Calculations on a disordered solid solution of Mg1.5Ni0.5GeO4 (space group Fd-3m) with r2SCAN+U yield a V/N of 10 Å3/atom.
With r2SCAN+U, we obtain for a disordered solid solution of Mg0.25Ni0.75MoO4 (space group P2/c) a V/N of 11 Å3/atom.
Calculations on Ti5La4Si4O22 (space group C2/m) with r2SCAN+U yield a V/N of 12 Å3/atom.
With r2SCAN, we obtain for a disordered solid solution of Er1.25Y3.75Si3 (space group P63/mcm) a V/N of 24 Å3/atom.
With r2SCAN, we obtain for ordered CuGaSe1.5S0.5 (space group C2) a V/N of 21 Å3/atom.
Calculations on weberite-type TaLa3O7 with r2SCAN yield a V/N of 15 Å3/atom.
With r2SCAN, we obtain for V4Ag2SrO12 (space group P4/nbm) a V/N of 15 Å3/atom.
Calculations on ordered In0.75Al0.25As (space group P-43m) with r2SCAN+rVV10 yield a V/N of 27 Å3/atom.
With r2SCAN, we obtain for Al2CoMn2B2 (space group Cmmm) a V/N of 10 Å3/atom.
Calculations on AgCaP (space group P-62m) with r2SCAN yield a V/N of 20 Å3/atom. Experiment gives AgCaP (P-62m) a volume of 19.93 Å³/atom (diffraction).
With r2SCAN, we obtain for chalcopyrite GaCuS2 (space group I-42d) a V/N of 19 Å3/atom. Measurements on GaCuS2 (I-42d) find a volume of 18.72 Å³/atom (diffraction).
Calculations on Ga2Ca5As6 (space group Pbam) with r2SCAN yield a V/N of 24 Å3/atom. In experiments on it, the volume is 23.90 Å³/atom (diffraction).